P14 Sn1 Zn1 [Pnma], substitutional S on the P site (S_P), 8d site (0.14, 0.05, 0.12); r2SCAN with HSE06 band edges; zero-phonon line energy E_ZPL for capture of a hole by the defect with charge 0 1.35 eV; lattice reorganization energy λ (h⁺ capture, initial q = 0) 0.62 eV; mean phonon energy ħω for hole capture at q = 0 17 meV; lower limit on the Huang–Rhys factor for hole capture by a center of charge 0 37.6; classical hole capture barrier (q = 0) 0.21 eV; Eem (radiative h⁺ capture, initial charge 0) 0.72 eV
Al2 F2 O8 P2 Sr1 [P2₁2₁2₁], neutral vacancy on the Sr sublattice (V_Sr), Sr-rich; r2SCAN; formation energy E_f 11.74 eV
chalcopyrite ZnGeAs₂; r2SCAN; average volume per atom 22.5 Å³ per atom [observed: volume 22.40 Å³/atom (diffraction)]
ordered Mg₀.₅Cd₀.₅Te₀.₂₅Se₀.₇₅ [C2], substitutional Al on the Mg site (Al_Mg), at the chemical potential limit most favorable to the defect; r2SCAN+rVV10 with HSE06 band edges; formation energy (charge +1, Fermi level at VBM) -1.57 eV; formation energy (charge 0, Fermi level at VBM) 0.78 eV; formation energy (charge -1, Fermi level at VBM) 3.94 eV